compound; space group; system; method; result; observed
CsNC; Amm2; -; r2SCAN+D4; E_f -0.43 eV/atom; CsNC (Pm-3m): formation enthalpy = -27 kcal/mol (298 K)
GaYBN3; P3m1; -; PET-OMAD-S (machine-learned potential); wavenumber of the lowest-lying optical phonon at the Brillouin zone centre (negative if imaginary) -229.6 cm^-1; -
RbAg4In6; P-6m2; at 8 GPa; LDA; mean density of states in a window of roughly ±0.4 eV centred on E_F 0.302 states/eV per atom; -
T′-La2CuO4; I4/mmm; -; PBEsol; cell volume per atom 14.0 A^3/atom; La2CuO4 (Cmce): volume = 13.58 Å³/atom (diffraction)